| compound | space group | method | remark | volume per atom [Å³ per atom] | measured |
|---|---|---|---|---|---|
| half-Heusler TiPtSn | F$\bar{4}$3m | r²SCAN | - | 19.8 | volume 19.48 Å³/atom (diffraction) |
| Mo$_{2}$S$_{3}$ (dimolybdenum trisulfide) | P2$_{1}$/m | GGA-PBEsol | - | 15.9 | volume 16.48 Å³/atom (diffraction) |
| trippkeite copper(II) metaarsenite | - | MS2 | - | 15.1 | volume 14.65 Å³/atom (diffraction) |
| RbClO$_{3}$ (rubidium chlorate) | R3m | vdW-DF3-opt2 | - | 16.8 | volume 17.51 Å³/atom (diffraction) |
| ZnCr$_{2}$O$_{4}$ (zinc chromite) | Fd$\bar{3}$m | GGA-PBE | - | 10.5 | volume 10.32 Å³/atom (298 K, diffraction) |
| C15 ZrCr2 | Fd-3m | r²SCAN | - | 16.7 | volume 15.65 Å³/atom (diffraction) |
| Zr$_{2}$Ga | I4/mcm | PET-OMat (a learned potential that was trained on PBE), at its own relaxed structure and not DFT's | - | 20.4 | volume 20.39 Å³/atom (diffraction) |
| Magnéli phase tetratitanium heptoxide | - | MS2 | - | 10.6 | volume 10.57 Å³/atom (diffraction) |
| D022 niobium trialuminide | - | PBE+D3 | - | 15.4 | - |
| CaIrO$_{3}$ (calcium iridate) | Cmcm | vdW-DF-cx | - | 11.2 | volume 11.30 Å³/atom (100 K, diffraction) |
| spinel nickel chromite | Fd$\bar{3}$m | PBE+D3 | D3 may have made this false | 10.2 | volume 10.24 Å³/atom (302 K, diffraction) |
| Mn3Sn | P63/mmc | r2SCAN, at 300 K with vibrations | - | 16.9 | volume 15.77 Å³/atom (diffraction) |
| Ca3Al2Si3O12 | Ia-3d | revTPSS | - | 10.5 | volume 10.39 Å³/atom (293 K, diffraction) |
| CoNb$_{2}$O$_{6}$ (cobalt niobate) | Pbcn | r2SCAN+U | - | 11.4 | volume 11.32 Å³/atom (diffraction) |
| Cs$_{2}$CdSn$_{3}$Se$_{8}$ | P2$_{1}$2$_{1}$2$_{1}$ | vdW-DF3-opt2 | - | 33.0 | volume 33.44 Å³/atom (293 K, diffraction) |
| antifluorite rubidium monoxide | - | optB88-vdW | - | 25.7 | volume 25.52 Å³/atom (diffraction) |
| C15 ZrCo2 | Fd-3m | GGA-PBEsol | - | 13.1 | volume 13.89 Å³/atom (diffraction) |
| Sr(NO$_{3}$)$_{2}$ (strontium nitrate) | Pa$\bar{3}$ | r2SCANh | - | 13.0 | volume 13.09 Å³/atom (diffraction) |
| Pd3Si | Pnma | r²SCAN | - | 14.6 | - |
| RbPb2Cl5 | P21/c | LAK | - | 29.4 | - |
| Zr$_{2}$InC MAX phase | - | rVV10 | - | 18.8 | - |
| NbBr5 | P-1 | HSE | - | 41.0 | volume 30.28 Å³/atom (215 K, diffraction) |
| Bi$_{4}$GeTe$_{7}$ | P$\bar{3}$m1 | DFT-LDA | - | 31.4 | - |
| Pb$_{2}$V$_{2}$O$_{5}$(SeO$_{3}$)$_{2}$ | P$\bar{1}$ | BEEF-vdW | - | 15.2 | volume 14.04 Å³/atom (293 K, diffraction) |
| pyrite-type zinc disulfide | - | B3LYP | - | 18.7 | - |
| CrB-type ScSi | Cmcm | PET-MAD (a learned potential that was trained on r2SCAN), at its own relaxed structure and not DFT's | - | 18.0 | - |
| P-phase sodium niobium oxide | Pbcm | r²SCAN | - | 11.9 | volume 11.88 Å³/atom (diffraction) |
| Ba$_{2}$GdInTe$_{5}$ | Cmc2$_{1}$ | vdW-DF3-opt2 | - | 35.9 | volume 35.32 Å³/atom (153 K, diffraction) |
| Cs$_{2}$HgSe$_{2}$ | Pbam | LAK | - | 42.4 | volume 39.83 Å³/atom (100 K, diffraction) |
| Cs$_{2}$AgF$_{4}$ | Cmce | HSE | - | 22.2 | Cs2AgF4 (I4/mmm): volume 21.27 Å³/atom (diffraction) |
| Fe2Ge3 | P-4c2 | GGA-PBE | - | 13.8 | - |
| perite PbBiO$_{2}$Cl | - | revTPSS | - | 19.5 | volume 19.49 Å³/atom (diffraction) |